First-principles data

BaMgBiF (P4/nmm) by HSE06 hybrid DFT -> computed band gap 1.50 eV; vs observed: band gap = 0.9 eV (LaOAgS-type (1111) tetragonal, powder, diffuse reflectance)
ZnTa<sub>2</sub>O<sub>6</sub> (Imm2) by HSE06 hybrid DFT -> N<sub>v</sub>*K* (electrons, HSE06) 1.5, m<sub>e</sub>* (HSE06, lightest direction) 0.64 m0, HSE06 electron effective mass along the heaviest direction 1.22 m0, minimum vertical separation between the two lowest conduction bands near the CBM (HSE06) 0.27 eV, assured Fermi surface complexity factor for electrons from HSE06 1, assured electron density-of-states effective mass (HSE06) 0.98 m0
ordered In<sub>0.5</sub>Ga<sub>0.5</sub>O (R-3m) by the RPA on formation and cohesion (on r2SCAN's orbitals) (remark: from fcc In) -> energy of formation from the elements within the RPA -1.65 eV per atom
ordered Cd<sub>0.75</sub>Zn<sub>0.25</sub>O (Pmn2<sub>1</sub>) by r2SCAN+rVV10 -> ρ 6.52 g/cm³, formation energy ΔE<sub>cp</sub> relative to the most competing phases 89 meV/atom, energy of cohesion 3.45 eV per atom
(010)-oriented Mg<sub>3</sub>Te<sub>2</sub>Se surface (Cc) by r2SCAN meta-GGA -> surface formation energy 0.42 J m⁻²
ZrW2O8 (C2/m) by G0W0 with spin-orbit coupling -> computed band gap 5.22 eV; vs observed: ZrW2O8 (P213): optical gap = 4.0 eV (at an unstated temperature)
Ba16Hf3Ti12GeO48 (I4mm) by HSE06 hybrid DFT -> magnetization M 0.00 μB per atom
(110)-oriented Heusler Ni<sub>2</sub>ZrGa surface (Fm-3m), no spin by DFT (PBEsol) -> work function Φ 3.91 eV